How well do first-principles methods describe C5H6O2 (P21/c)?

Volume: calculated: PET-OMAD-S+D3(BJ) (machine-learned potential) 8.458 Å³/atom; BEEF-vdW 9.761 Å³/atom | experiment: 9.14 Å³/atom (163 K, diffraction)